formula, space group, system, functional, result, measured
LiYPdGe, F-43m, -, LDA, softest optical mode frequency at q = 0 (negative if unstable) 141.3 cm⁻¹, -
hexagonal MgCdSSe, "P6_3mc, hexagonal", -, HSE, calculated VBM–CBM gap 2.32 eV, -
tetragonal Nb3Au2, "I4/mmm, tetragonal", (001)-plane biaxial strain: +1.2%, MACE-MPA-0 (machine-learned potential), softest optical mode frequency at q = 0 (negative if unstable) 86.72 cm⁻¹, -
cubic perovskite CaSnO3, Pm-3m, -, HSE, V/N 12.9 Å³ per atom, volume 10.97 Å³/atom (diffraction)
Sc6NiRu2Ir3, C2/m, +2% uniaxial strain along [010], r²SCAN, V/N 16.5 Å³ per atom, -
Y2VAsO8, I-4m2, -, mTASK, average electron effective mass 2.65 m_e, -
tetragonal Ta3Cr5, "P4/mmm, tetragonal", -, mBEEF, formation energy per atom 0.16 eV per atom, -
cubic ScAgPb, "F-43m, cubic", -, GGA-PBEsol, bulk modulus B0 77 GPa, -
tetragonal TiCu2Sb, "P4/mmm, tetragonal", -, r²SCAN, phonon-limited basal-plane resistivity at 300 K 15.31 μΩ cm; c-axis ρe-ph at 300 K 26.04 μΩ cm; dimensionless electron–phonon coupling λel-ph 0.251; electron mean free path (EMFP) at 300 K 8.354 nm, -
rhombohedral PbSnSSe, "R-3m, rhombohedral", -, r²SCAN, V/N 27.0 Å³ per atom, -
trigonal TaVN, "P-3m1, trigonal", -, GGA-PBEsol, "in-plane ρ0 × λ (⊥ c) 10.00 10⁻¹⁶ Ω m²; ρλ along the c-axis 10.74 10⁻¹⁶ Ω m²; Poisson's ratio (Voigt–Reuss–Hill average) 0.314; speed of sound (longitudinal, polycrystalline) 5.977 km s⁻¹; transverse acoustic velocity vT in polycrystalline form 3.110 km s⁻¹; θD from the mean sound velocity 455.1 K", -
hexagonal BaPdO3, "P6_322, hexagonal", -, GGA-PBEsol, formation energy per atom -1.56 eV per atom, -
monoclinic BeCdHgZnS4, "Pm, monoclinic", -, GGA-PBEsol, formation energy per atom -0.64 eV per atom, -
hexagonal Rb2Zn2PAs, "P-6m2, hexagonal", -, WC, average electron effective mass 0.07 m_e, -
tetragonal YZrSb, "P4/nmm, tetragonal", -, WC, density of states N(E) averaged over approximately EF ± 0.2 eV 0.947 states/eV per atom, -
Li3Ti3Ir3SnSi2, Imm2, +0.75% biaxial strain in the (100) plane, r²SCAN, V/N 14.1 Å³ per atom, -